tungsten (W) (Im$\bar{3}$m) | vdW-DF3-opt2 | VRH Poisson's ratio: 0.307 | polycrystalline P-wave velocity: 5.094 km s⁻¹ | polycrystalline shear wave velocity: 2.690 km s⁻¹ | Debye temperature derived from elastic moduli: 356.2 K [observed: Poisson's ratio 0.28 (polycrystal, 295 K), longitudinal speed of sound 5410 m/s, or 5.41 km/s, transverse speed of sound 2879 m/s (bcc, polycrystal), Debye temperature 400 K (low-temperature value)]
Ag$_2$CdGeS$_4$ (Pmn2$_1$) | OFR2 | median optical transition energy: 5.148 eV
Rh$_2$CoAl, (11$\bar{2}$0) surface slab, roughly 8 Å in thickness, outermost Al sites occupied by Pt | HSE12 | net spin moment: 0.89 μ_B/atom
V5Co (Cmmm), (010) surface, 18.3 Å film | HISS | work function φ: 5.11 eV
Al3B2As5 (Imm2) | DFT-LDA | m$_h$* (harmonic average over directions): 0.209 m0
Nb$_3$As$_2$P (Imm2), neutral vacancy on the niobium sublattice (V$_{\mathrm{Nb}}$) (site 2 of 4), 36-atom host supercell | DFT (PBEsol) | mean density of states in a window of roughly ±0.4 eV centred on E$_F$: 0.479 states/eV per atom
BaSr$_2$Ag$_3$O$_6$ (C2/m) | DFT-LDA | mean density of states in a window of roughly ±0.4 eV centred on E$_F$: 0.194 states/eV per atom
KY$_2$MnO$_5$ (Immm) | HISS | V/N: 13.3 A^3/atom